DFT results

Task: estimate the DFT-PBEsol result for BiTe3 [R3m].
Answer: lattice constant a 4.181 Å, c lattice constant 24.95 Å, theoretical density 7.806 g cm⁻³ and average nearest-neighbor distance ⟨dNN⟩ 3.157 Å

Q: What does DFT-PBE give for Zr2Fe3Ge [P63/mmc] (ferromagnetic)?
A: The lattice constant a is 5.013 Å, the c lattice constant is 8.177 Å, the theoretical density is 7.888 g cm⁻³ and the average nearest-neighbor distance ⟨dNN⟩ is 2.602 Å.
Experiment gives Zr2Fe3Ge (MgZn2 type, P63/mmc) a = 5.02, c = 8.169 Å.

Task: estimate the DFT-PBEsol result for ordered Si0.5Ge0.5 [P-6m2].
Answer: lattice constant a 3.913 Å, c lattice constant 12.84 Å, theoretical density 3.927 g cm⁻³, average nearest-neighbor distance ⟨dNN⟩ 2.393 Å and closest interatomic contact involving silicon 2.378 Å

Q: What does DFT-PBE give for Sm2Mn3Si5 [Ibam]?
A: The lattice constant a is 9.596 Å, the b is 12.08 Å and the c lattice constant is 5.482 Å.

Q: What does DFT-r2SCAN give for SrCuSb [P63/mmc] (under uniaxial strain of -1% in the [0001] direction)?
A: The lattice constant a is 4.522 Å, the c lattice constant is 8.808 Å, the theoretical density is 5.812 g cm⁻³, the average nearest-neighbor distance ⟨dNN⟩ is 2.879 Å, the shortest Sb–neighbor distance in the first coordination shell is 2.611 Å and the distance from Sb to its farthest first-shell neighbor is 2.611 Å.
As measured, unstrained SrCuSb (P63/mmc) has a = 4.527, c = 8.749 Å (295 K, powder XRD).

Task: estimate the r2SCAN+D3(BJ) result for CdSnO2 [P4mm].
Answer: lattice constant a 3.887 Å, c lattice constant 4.420 Å, theoretical density 6.543 g cm⁻³, average nearest-neighbor distance ⟨dNN⟩ 2.186 Å, shortest Sn–neighbor distance in the first coordination shell 2.170 Å and distance from Sn to its farthest first-shell neighbor 2.170 Å

Q: What does DFT-PBE give for tetragonal perovskite lead titanate (under uniaxial strain of -1.5% in the [110] direction)?
A: The lattice constant a is 3.812 Å, the c lattice constant is 4.835 Å, the theoretical density is 7.162 g cm⁻³, the average nearest-neighbor distance ⟨dNN⟩ is 1.990 Å, the shortest Ti–neighbor distance in the first coordination shell is 1.750 Å and the distance from Ti to its farthest first-shell neighbor is 1.750 Å.
As measured, unstrained PbTiO3 (P4mm) has a density of 7.9 g/cm³ (single crystal). As measured, unstrained PbTiO3 (P4mm) has a = 3.9, c = 4.151 Å (diffraction).

Task: estimate the DFT-PBE result for a two-dimensional crystal of ordered TiCl1.5Br1.5.
Answer: lattice constant a 6.350 Å, average nearest-neighbor distance ⟨dNN⟩ 2.491 Å and vertical height h between the lowest and highest atoms 2.901 Å

Task: estimate the DFT-PBEsol result for ordered In0.5Ga0.5S0.5Te0.5 [Pmn21] (under uniaxial strain of +1.5% in the [100] direction).
Answer: lattice constant a 4.138 Å, b 10.65 Å, c lattice constant 4.563 Å, theoretical density 5.686 g cm⁻³, average nearest-neighbor distance ⟨dNN⟩ 2.589 Å and shortest Te–neighbor distance in the first coordination shell 2.664 Å

Q: What does DFT-PBE give for LiFe6Ge3Si [R3m]?
A: The lattice constant a is 4.993 Å, the c lattice constant is 19.34 Å, the theoretical density is 7.015 g cm⁻³, the average nearest-neighbor distance ⟨dNN⟩ is 2.442 Å, the shortest Li–neighbor distance in the first coordination shell is 2.467 Å and the distance from Li to its farthest first-shell neighbor is 2.470 Å.

Q: What does DFT-PBEsol give for CuAu-type NiPt (ferromagnetic)?
A: The lattice constant a is 2.683 Å, the c lattice constant is 3.565 Å, the theoretical density is 16.42 g cm⁻³ and the average nearest-neighbor distance ⟨dNN⟩ is 2.603 Å.

Task: estimate the DFT-PBEsol result for dolomite CaMgC2O6 [R-3].
Answer: lattice constant a 4.818 Å, c lattice constant 15.85 Å, theoretical density 2.882 g cm⁻³ and average nearest-neighbor distance ⟨dNN⟩ 1.480 Å
In the lab, CaMgC2O6 (R-3) shows a = 4.8, c = 16 Å (dolomite) and a density of 2.8 g/cm³ (dolomite, specific gravity).

Task: estimate the DFT (LDA) result for Au4O3S3 [C2].
Answer: lattice constant a 10.83 Å, b 4.496 Å, c lattice constant 8.427 Å, theoretical density 9.530 g cm⁻³, average nearest-neighbor distance ⟨dNN⟩ 2.105 Å and lattice parameter β (conventional cell) 127.7 deg

Task: estimate the DFT-r2SCAN result for Ba2SrTi3O9 [Amm2].
Answer: lattice constant a 3.955 Å, b 16.92 Å, c lattice constant 5.663 Å, theoretical density 5.694 g cm⁻³ and average nearest-neighbor distance ⟨dNN⟩ 2.075 Å

Q: What does DFT-PBEsol give for Sb2O3 [Pccn] (+1% biaxial strain in the (010) plane)?
A: The lattice constant a is 4.979 Å, the b is 12.34 Å, the c lattice constant is 5.462 Å, the theoretical density is 5.770 g cm⁻³, the average nearest-neighbor distance ⟨dNN⟩ is 2.023 Å and the shortest Sb–neighbor distance in the first coordination shell is 2.014 Å.
Experimentally, Sb2O3 (Pccn) has a = 4.9, b = 12.449, c = 5.41 Å (diffraction, on the paper's own axes). Experimentally, unstrained Sb2O3 (valentinite, Pccn) has a density of 5.67 g/cm³.

Q: What does DFT-PBEsol give for ZrPt3Si3Ge [Pm] ((001) in-plane biaxial strain of -2%)?
A: The lattice constant a is 5.544 Å, the b is 3.750 Å, the c lattice constant is 6.100 Å, the theoretical density is 11.10 g cm⁻³, the average nearest-neighbor distance ⟨dNN⟩ is 2.465 Å and the shortest Zr–neighbor distance in the first coordination shell is 2.605 Å.

Q: What does DFT-PBE give for Mg6S3Te2Se [P31m] (+1% biaxial strain in the (0001) plane)?
A: The lattice constant a is 7.460 Å, the c lattice constant is 6.833 Å, the theoretical density is 2.906 g cm⁻³, the average nearest-neighbor distance ⟨dNN⟩ is 2.543 Å, the shortest Te–neighbor distance in the first coordination shell is 2.753 Å and the distance from Te to its farthest first-shell neighbor is 2.828 Å.

Q: What does DFT-PBE give for WMo2 [Fmmm] (under uniaxial strain of -2% in the [010] direction)?
A: The lattice constant a is 3.190 Å, the b is 4.397 Å, the c lattice constant is 13.54 Å, the theoretical density is 13.14 g cm⁻³, the average nearest-neighbor distance ⟨dNN⟩ is 2.716 Å and the shortest W–neighbor distance in the first coordination shell is 2.716 Å.

Q: What does DFT-PBE give for yttrium scandate [P3m1]?
A: The lattice constant a is 3.543 Å, the c lattice constant is 5.795 Å, the theoretical density is 4.794 g cm⁻³, the average nearest-neighbor distance ⟨dNN⟩ is 2.172 Å and the closest interatomic contact involving scandium is 2.075 Å.
Experimentally, YScO3 (perovskite, Pnma) has a density of 4.931 g/cm³ (from unit-cell volume).

Q: What does PBE+D3(BJ) give for bayerite H3AlO3?
A: The lattice constant a is 4.734 Å, the b is 8.659 Å, the c lattice constant is 5.063 Å, the theoretical density is 2.572 g cm⁻³, the average nearest-neighbor distance ⟨dNN⟩ is 1.111 Å and the lattice parameter β (conventional cell) is 103.9 deg.
In the lab, H3AlO3 (hydrargillite, P21/c) shows a density of 2.4 g/cm³.

Task: estimate the DFT-PBE result for Zr3Ge3N8 [Imm2] (under uniaxial strain of -1% in the [001] direction).
Answer: lattice constant a 6.023 Å, b 6.339 Å, c lattice constant 9.131 Å, theoretical density 5.750 g cm⁻³, average nearest-neighbor distance ⟨dNN⟩ 1.983 Å and shortest Zr–neighbor distance in the first coordination shell 2.047 Å

Task: estimate the DFT-PBEsol result for Hf2Ti3SiCN3 [Imm2] (1.5 GPa).
Answer: lattice constant a 3.128 Å, b 4.413 Å, c lattice constant 18.03 Å, theoretical density 7.775 g cm⁻³, average nearest-neighbor distance ⟨dNN⟩ 2.137 Å and shortest C–neighbor distance in the first coordination shell 2.093 Å

Task: estimate the DFT-r2SCAN result for ordered Cd0.25Zn0.75S0.5Te0.5 [Cmm2] (under uniaxial strain of +1% in the [001] direction).
Answer: lattice constant a 8.246 Å, b 8.345 Å, c lattice constant 5.891 Å, theoretical density 5.144 g cm⁻³, average nearest-neighbor distance ⟨dNN⟩ 2.472 Å and shortest S–neighbor distance in the first coordination shell 2.387 Å

Task: estimate the PBE+D3(BJ) result for WNbO4 [P-6m2].
Answer: lattice constant a 2.892 Å, c lattice constant 9.857 Å, theoretical density 7.924 g cm⁻³, average nearest-neighbor distance ⟨dNN⟩ 2.058 Å, shortest W–neighbor distance in the first coordination shell 2.062 Å and distance from W to its farthest first-shell neighbor 2.062 Å

Task: estimate the DFT (LDA) result for Zn2AsBr [P3m1].
Answer: lattice constant a 4.054 Å, c lattice constant 6.663 Å, theoretical density 5.001 g cm⁻³, average nearest-neighbor distance ⟨dNN⟩ 2.408 Å, shortest Br–neighbor distance in the first coordination shell 2.629 Å and distance from Br to its farthest first-shell neighbor 2.933 Å

Q: What does DFT-r2SCAN give for CsCl-type cesium bromide (6 GPa)?
A: The lattice constant a is 4.021 Å, the theoretical density is 5.437 g cm⁻³, the average nearest-neighbor distance ⟨dNN⟩ is 3.482 Å, the shortest Br–neighbor distance in the first coordination shell is 3.482 Å, the distance from Br to its farthest first-shell neighbor is 3.482 Å and the relative volume variation is -19.68 %.
In the lab, CsBr (CsCl type, Pm-3m) at ambient pressure shows a = 4.296 Å. In the lab, CsBr (cubic, Pm-3m) at ambient pressure shows a density of 4.433 g/cm³.

Task: estimate the DFT-PBEsol result for InGaAlSb3 [Imm2] ((100) in-plane biaxial strain of +2%).
Answer: lattice constant a 4.378 Å, b 4.525 Å, c lattice constant 19.16 Å, theoretical density 5.048 g cm⁻³, average nearest-neighbor distance ⟨dNN⟩ 2.713 Å and shortest Al–neighbor distance in the first coordination shell 2.696 Å

Q: What does PBE+D3(BJ) give for HfZrS2Se2 [P3m1]?
A: The lattice constant a is 3.673 Å, the c lattice constant is 11.80 Å, the theoretical density is 5.925 g cm⁻³, the average nearest-neighbor distance ⟨dNN⟩ is 2.589 Å, the shortest Zr–neighbor distance in the first coordination shell is 2.548 Å and the distance from Zr to its farthest first-shell neighbor is 2.689 Å.

Q: What does DFT-r2SCAN give for SrCaSi [Pnma] ((001) in-plane biaxial strain of +1%)?
A: The lattice constant a is 8.181 Å, the b is 4.988 Å, the c lattice constant is 9.033 Å, the theoretical density is 2.807 g cm⁻³, the average nearest-neighbor distance ⟨dNN⟩ is 3.118 Å and the shortest Sr–neighbor distance in the first coordination shell is 3.258 Å.
In experiments on SrCaSi (Pnma), a = 8.108, b = 4.944, c = 9.17 Å (single crystal, single-crystal X-ray diffraction, on the paper's own axes).

Task: estimate the DFT-PBEsol result for Sr2TiPbO6 [P4/mmm] (7.5 GPa).
Answer: lattice constant a 5.641 Å, c lattice constant 4.022 Å, theoretical density 6.828 g cm⁻³, average nearest-neighbor distance ⟨dNN⟩ 2.119 Å, shortest Pb–neighbor distance in the first coordination shell 2.011 Å and distance from Pb to its farthest first-shell neighbor 2.085 Å

Q: What does DFT-PBE give for Cs2Pb2Cl3I3 [Pmmm]?
A: The lattice constant a is 5.699 Å, the b is 6.174 Å, the c lattice constant is 12.88 Å, the theoretical density is 4.278 g cm⁻³ and the average nearest-neighbor distance ⟨dNN⟩ is 3.213 Å.

Task: estimate the PBE+U result for weberite-type Gd3TaO7 [C2221].
Answer: lattice constant a 7.696 Å, b 10.71 Å and c lattice constant 7.571 Å